First-principles data

| Formula | Symmetry | Case | Method | Remark | Result | experimental value |
|---|---|---|---|---|---|---|
| InP | - | - | PET-OMat-S (machine-learned potential) | - | mean atomic volume 26.4 A^3/atom | volume = 25.03 Å³/atom (diffraction) |
| Sc2InN3 | P-3m1 | - | PBEsol | - | ΔH$_{f}$ -1.33 eV/atom | - |
| B1 BaS | - | (111) in-plane biaxial strain of +1.5%, no out-of-plane cell relaxation | revPBE | - | directional harmonic mean hole mass ⟨1/m$_{h}$*⟩⁻¹ 0.619 mₑ; energy difference ΔE with respect to the unstrained lattice 4.117 meV per atom; avg. in-plane stress (+ = tension) 1.245 GPa | - |
| ScAlN$_{2}$ | R$\bar{3}$m, No. 166 | under biaxial strain of +0.8% in the (0001) plane | GLLB-SC | - | directional harmonic mean hole mass ⟨1/m$_{h}$*⟩⁻¹ 0.581 mₑ | - |
| InGaNSb | R3m, No. 160 | - | MACE-MPA-0 (machine-learned potential) | - | elastic stiffness constant C$_{44}$ 23.09 GPa; Poisson's ratio (Hill) 0.334; longitudinal sound speed in the polycrystalline material 3.714 km s⁻¹; v$_{t}$ (polycrystal) 1.854 km s⁻¹; Θ$_{D}$ (elastic) 220.3 K | - |
| K$_{2}$S | Fm$\bar{3}$m, No. 225 | - | PBE | - | calculated VBM–CBM gap 2.48 eV | - |
| rock-salt PbSe | Fm-3m | +4.5% uniaxial strain along [001], other dimensions held | GFN1-xTB (tight binding) | - | energy difference ΔE with respect to the unstrained lattice 40.47 meV per atom; applied uniaxial stress (σ > 0 for tension) 10.13 GPa | - |
| rocksalt NaF | Fm$\bar{3}$m, No. 225 | uniaxial [110] strain of -2% | PBEsol | - | mean atomic volume 12.3 A^3/atom | unstrained NaF (Fm-3m): volume = 12.49 Å³/atom (341 K, diffraction) |
| LaCu2 | P6/mmm | - | PBE | - | DOS within ~0.2 eV of E$_{F}$ 0.609 states/eV per atom; mean carrier speed at the Fermi energy 5.427 10⁵ m/s | - |
| AlBP$_{2}$ | R3m, No. 160 | under biaxial strain of -0.5% in the (11$\bar{2}$0) plane | PBEsol on HSE06 bands + spin-orbit coupling | doubtful | isotropically averaged electron mobility μ$_{e}$ at 300 K 487.9 cm²/Vs; electron mobility at 300 K averaged over directions in the strained plane 501.2 cm²/Vs; Tr(μ$_{h}$)/3 at T = 300 K 337.6 cm²/Vs; mean μ$_{p}$ within the strained plane at T = 300 K 372.5 cm²/Vs; hole mobility perpendicular to the strained plane at 300 K 267.8 cm²/Vs | - |
| TaSi$_{2}$C$_{3}$ | P3m1, No. 156 | - | PBEsol | doubtful | ρ$_{ph}$(300 K) in the ab plane 178.2 μΩ-cm; phonon resistivity ρ$_{ph}$ parallel to c at T = 300 K 116.7 μΩ-cm; dimensionless electron–phonon coupling λ$_{el}$-ph 0.975; mean free path of electrons at 300 K 1.360 nm | - |
| beta-Li3N | P63/mmc | - | HSE06@PBE | - | calculated VBM–CBM gap 2.31 eV | Li3N (P6/mmm): band gap = 2.2 eV (300 K) |
| rocksalt SrO | - | under biaxial strain of -2% in the (001) plane | PBE | - | energy difference ΔE with respect to the unstrained lattice 8.549 meV per atom; avg. in-plane stress (+ = tension) -4.090 GPa | - |
| MoTaW$_{2}$ | P4/mmm, No. 123 | - | PBEsol | - | bulk modulus B$_{0}$ 286 GPa | - |
| LiF | - | under biaxial strain of -2% in the (111) plane | WC | - | energy difference ΔE with respect to the unstrained lattice 4.017 meV per atom; avg. in-plane stress (+ = tension) -3.647 GPa | - |
| Nb3Au | Pm-3n | - | PBE | - | mean atomic volume 17.9 A^3/atom | volume = 17.66 Å³/atom (diffraction) |